## LiAsF₆ (space group R3̄)
SCAN results
theoretical bandgap: 6.41 eV

## Al₂InGaN₄ (space group P2/m)
GW (G0W0 from PBE) results
theoretical bandgap: 2.43 eV

## low kalsilite (AlKSiO₄), under biaxial strain of -1% in the (112̄0) plane
optB88-vdW results
theoretical bandgap: 4.52 eV

## Zn2GeSiN4 (space group P21), -0.5% biaxial strain in the (001) plane
LDA results
theoretical bandgap: 2.94 eV

## GaScN₂ (space group P3m1)
GW (G0W0 from PBEsol) results
theoretical bandgap: 3.12 eV

## Nb₂LiNaO₆ (space group R3), +3% uniaxial deformation along [0001]
HSE06@PBE results
theoretical bandgap: 5.21 eV

## AlGa₃O₆ (space group Cm)
PBE+D3(BJ) results
theoretical bandgap: 2.27 eV
expt.: Al0.5Ga1.5O3 (alloy, monoclinic beta, C2/m): band gap = 5.15 eV (film, XPS energy loss onset)

## ZrSi₂C₃ (space group P6₃mc)
HSE06 results
theoretical bandgap: 1.30 eV

## HfSrO₃ (space group P4/mbm)
LDA results
theoretical bandgap: 3.58 eV
expt.: HfSrO3 (cubic perovskite, Pm-3m): band gap = 6.1 eV

## Bi₂S₃ (space group R3̄m), under biaxial strain of +1.5% in the (0001) plane
LDA results
theoretical bandgap: 0.50 eV
expt.: unstrained Bi2S3 (orthorhombic, Pnma): band gap = 1.3 eV

## Sr2TiZrO6 (space group P4/mmm), on the lattice of Ca2TiZrO6
LDA results
theoretical bandgap: 2.33 eV

## Pd₂Ge (space group P6₃/mmc)
r2SCAN results
theoretical bandgap: 0.00 eV

## GaB₄N₃P₂ (space group R3m), under biaxial strain of +1% in the (0001) plane
PBEsol results
theoretical bandgap: 0.25 eV

## CoCu (space group Cmmm), at 10 GPa
vdW-DF-cx results
theoretical bandgap: 0.00 eV

## NbTiO₄ (space group P4̄m2), at p = 1.5 GPa
HSE06 results
theoretical bandgap: 0.00 eV

## TiBaO₃ (space group I4/m), under biaxial strain of +2% in the (001) plane
HSE06 results
theoretical bandgap: 3.89 eV
expt.: unstrained TiBaO3 (tetragonal, P4mm): band gap = 3.2 eV

## SiGe (space group Pm), -2% uniaxial deformation along [001]
HSEsol results
theoretical bandgap: 0.72 eV
expt.: Si0.5Ge0.5 (alloy, amorphous): optical gap = 1.45 eV (film, hydrogenated a-Si,Ge:H, about 50 at.% Ge, glow discharge, Tauc plot)

## IrRu₂NbO₈ (space group Imm2), at p = 5 GPa
optB88-vdW results
theoretical bandgap: 0.00 eV

## ZrSiC₂ (space group R3m), +2.25% [0001] uniaxial strain, lateral dimensions fixed
WC results
theoretical bandgap: 0.90 eV

## GeS (space group Fm3̄m), using the GeSe cell parameters
PBEsol results
remark: doubtful: the gap is so narrow that the bands may be crossed or inverted
theoretical bandgap: 0.05 eV
expt.: unstrained GeS (Pnma): band gap = 1.6 eV

## TiHf₂C₃ (space group I4/mmm)
optB86b-vdW results
theoretical bandgap: 0.00 eV

## Zn₂MgO₃ (space group Cmc2₁), ordered, space group Cmc21, 33% unlike pairs
HSE06@PBE results
theoretical bandgap: 3.20 eV
expt.: Zn2MgO3 (alloy, P63mc): band gap = 3.99 eV (film, optical transmission)

## LaAlO3 (space group P3m1)
GW (G0W0 from PBE) results
theoretical bandgap: 3.53 eV
expt.: LaAlO3 (perovskite): band gap = 5.6 eV (d-state bandgap)

## AlBN2 (space group P-4m2), -1% biaxial strain in the (100) plane
HSE06@PBE results
theoretical bandgap: 4.33 eV